Calculated properties

With r2SCAN meta-GGA, we obtain for SrPtAl2 (space group #11) (lattice parameters set to SrFeAl2 values) an average nearest-neighbor distance of 2.697 Å and a mean Pt-site bond distance (CN = 6) of 2.541 Å.
With r2SCAN+D3(BJ), we obtain for C8H20Cu2I2N4S4 (space group #2) (under 2 GPa) a computed VBM–CBM gap of 2.15 eV.
With rSCAN, we obtain for Ga5N2P2As (space group #44) a me* of 0.11 mₑ.
With PET-OMat-S (machine-learned potential), we obtain for VCuTe2 (space group #11) a lowest zone-center optical phonon frequency (negative if imaginary) of 69.23 cm⁻¹.
With HSE06 hybrid DFT, we obtain for PtCu6In (space group #187) a computed VBM–CBM gap of 0.00 eV.
Calculations on Ni2PdCuSn4 (space group #164) with SCAN+rVV10 yield an average DOS within approximately ±0.2 eV of the Fermi level of 0.473 states/eV per atom.
With PET-OMAD-S (machine-learned potential), we obtain for Y3Rh2Pt (space group P4/mmm) (remark: without LO-TO splitting) a highest optical phonon frequency at Γ of 192 cm⁻¹.
Calculations on C10H4Br2N4S4 (space group #14) (under 4 GPa) with HSE06+D3(BJ) (remark: without LO-TO splitting) yield a highest optical phonon frequency at Γ of 3298 cm⁻¹.
Calculations on Al3SbAs2 (space group #164) with DFT (PBEsol) yield a lowest zone-center optical phonon frequency (negative if imaginary) of 71.43 cm⁻¹.
With MS-PBEl, we obtain for Ca2Ag2CuNi7 (space group #6) an average DOS within approximately ±0.4 eV of the Fermi level of 0.982 states/eV per atom.
With r2SCAN meta-GGA, we obtain for Co3AuAl4 (space group #156) a magnetic moment per atom of 0.60 μB per atom.
With DFT (PBEsol), we obtain for SiO2 (space group #182) (-1% uniaxial strain parallel to [1-100]) a V/N of 15.8 Å³ per atom. When unstrained SiO2 (P3221) is measured, the volume is 12.56 Å³/atom (diffraction).
With WC, we obtain for Hf5Zn (space group P4/mmm) a ΔEf of -0.07 eV atom⁻¹.
Calculations on Cu4ReTe3Se (space group #8) (lattice parameters set to Cu4MnTe3Se values) with DFT (PBEsol) yield a computed VBM–CBM gap of 0.00 eV.
With r2SCAN meta-GGA, we obtain for La2Nb2C3 (space group #12) a V/N of 17.7 Å³ per atom.
Calculations on WRu2Pt (space group #38) (under biaxial strain of -3% in the (001) plane) with r2SCAN meta-GGA yield a V/N of 14.2 Å³ per atom.